Simulation summary

We ran DFT-r2SCAN on Zr3Ni4Zn2 in C2/m and found that its density is 7.767 g/cm³, its mean distance to the nearest neighbour is 2.492 Å, its lattice constant a is 7.998 Å, its lattice constant b is 4.416 Å, its lattice constant c is 7.933 Å and its β of the conventional cell is 102.7 °.
We ran RPA@PBEsol on tetragonal MoCo3 in I4/mmm (remark: doubtful: it includes the strain energy of another functional's geometry) and found that its formation energy is 0.09 eV/atom. Experimentally, MoCo3 (P63/mmc) has a formation enthalpy of -21.2 kJ/mol (298 K, solid-electrolyte emf data).
We ran DFT-r2SCAN on trigonal MgTiN2 in P3m1 (remark: doubtful) and found that its hole mass (harmonic mean over directions) is 0.521 m_e.
We ran SevenNet-l3i5 (machine-learned potential) on trigonal CoNi3Au3In3 in P3m1 and found that its lowest optical phonon at the zone centre (negative if imaginary) is 38.27 cm⁻¹.
We ran PET-MAD-S 1.6+D3(BJ) (machine-learned potential) on face-centered cubic Rn (initial space group R-3m) and found that its bulk modulus is 3 GPa.
When monoclinic Mo3SSe5 in Cm is calculated with optB88-vdW (remark: doubtful: it includes the strain energy of another functional's geometry), the formation energy is -0.71 eV/atom.
When SnTe in Pm-3m (at 4 GPa) is calculated with DFT-HSE06, the volume is 26.4 Å³/atom. When SnTe (Fm-3m) at ambient pressure is measured, the volume is 31.55 Å³/atom (diffraction).
We ran DFT-r2SCAN on tetragonal MnBiO4 in I41/amd (+−+− spin arrangement) and found that its magnetic moment is 0.00 μB/atom.
When rhombohedral Mg2PtGaO6 in R3 is calculated with SevenNet-l3i5 (machine-learned potential) (remark: without LO-TO splitting), the highest zone-center phonon is 621 cm-1.
We ran HSE06+D3 on orthorhombic CTe2 in Pbcn (+2.4% (001) biaxial strain) and found that its calculated smallest direct gap is 1.787 eV.
We ran DFT-r2SCAN on LaOsAl4 in Pmma (+2.4% biaxial strain in the (010) plane) (remark: doubtful) and found that its energy relative to the unstrained cell is 9.931 meV/atom.
When hexagonal ZnTe in P63/mmc is calculated with DFT-PBEsol, the density of states within about 0.2 eV of the Fermi level is 0.285 states/eV per atom and the mean Fermi velocity is 5.665 10⁵ m/s.